DFT results

triclinic C15H14BrNO (P-1) by r2SCAN+rVV10 → volume per atom 9.6 Å^3/atom
monoclinic Bi3Ba4TlO12 (C2/m) by r2SCAN meta-GGA → volume per atom 16.2 Å^3/atom
tetragonal BaSe3 (P4mm) by r2SCAN+rVV10 → volume per atom 28.9 Å^3/atom; vs observed: BaSe3 (P-421m): volume 28.15 Å³/atom (diffraction)
monoclinic Ag2MgBa2 (C2/m) by r2SCAN meta-GGA → volume per atom 33.5 Å^3/atom
orthorhombic ordered AgI0.25Br0.75 (Pmn2_1) by r2SCAN+rVV10 → volume per atom 30.8 Å^3/atom
monoclinic Zr2MgS4 (P2/m) by r2SCAN meta-GGA → volume per atom 20.2 Å^3/atom
hexagonal Al3Nb2Hf2 (P6/mmm) by r2SCAN meta-GGA → volume per atom 17.8 Å^3/atom
tetragonal RuMnSi2 (P4/mmm) by r2SCAN meta-GGA → volume per atom 11.5 Å^3/atom
Ni2(SeO3)(SeO4) (Cm) by r2SCAN+U+rVV10 → volume per atom 15.5 Å^3/atom
LaScNi2Sn2 (P-3m1) by r2SCAN meta-GGA → volume per atom 20.9 Å^3/atom
Cs2AsOF5 (I4mm) by r2SCAN meta-GGA → volume per atom 20.4 Å^3/atom
orthorhombic ZnNiSnO9P2 (Pnma) by r2SCAN+U → volume per atom 12.3 Å^3/atom
cubic SnNi2Y (Fm-3m) by r2SCAN meta-GGA → volume per atom 16.7 Å^3/atom
rhombohedral Ti2SbSe2 (R-3m) by r2SCAN+rVV10 → volume per atom 22.3 Å^3/atom
monoclinic In5Zn2Sc4 (P2/m) by r2SCAN meta-GGA → volume per atom 21.3 Å^3/atom
hexagonal Al5InCa3Ba2 (P-6m2) by r2SCAN meta-GGA → volume per atom 28.3 Å^3/atom